Simulation summary

When MgCd2ZnSe4 (Amm2) is calculated with HSE06@PBE, the theoretical minimum direct band gap is 1.973 eV.

We ran DFT-LDA on wurtzite SZn and found that its theoretical minimum direct band gap is 1.819 eV. Experimentally, SZn (P63mc) has a band gap of 3.91 eV (2H, 2 K, gap at Gamma).

When orthorhombic ordered Sr0.5Ca0.5SnO3 (Imm2, #44) is calculated with GGA-PBE, the theoretical minimum direct band gap is 1.659 eV.

We ran DFT-LDA on Ge3N4 (P31c) (+4.5% biaxial strain in the (0001) plane) and found that its theoretical minimum direct band gap is 1.190 eV.

When tetragonal ordered Sn0.5Ge0.5O2 (P-421m, #113) (+3% shear deformation between [001] and [110]) is calculated with HSE06@PBE, the theoretical minimum direct band gap is 2.781 eV.

We ran GGA-PBE on FeSi-type RuSi (biaxially strained by -0.75% in the (001) plane) and found that its theoretical minimum direct band gap is 0.304 eV. Measurements on unstrained RuSi (P213) find a band gap of 0.31 eV (activated resistivity).

We ran AM05 on tetragonal ordered Hf0.5Zr0.5S2 (I-4m2, #119) and found that its theoretical minimum direct band gap is 0.658 eV.

We ran GGA-PBE on a sheet of ordered W0.5Mo0.5S1.5Se0.5 and found that its theoretical minimum direct band gap is 1.791 eV.

We ran GGA-PBEsol on rhombohedral InN4Y3 (R-3m, #166) (at 20 GPa) and found that its theoretical minimum direct band gap is 1.217 eV.

When NbOCl3 (P-421m) is calculated with rev-vdW-DF2, the theoretical minimum direct band gap is 2.792 eV.

We ran GW (G₀W₀@PBE) on orthorhombic ordered Ta0.5Nb0.5N (Imm2, #44) (biaxially strained by +3% in the (001) plane) and found that its theoretical minimum direct band gap is 0.737 eV.

When tetragonal HfO9Sr3Zr2 (P4/mmm, #123) is calculated with r²SCAN, the theoretical minimum direct band gap is 4.276 eV.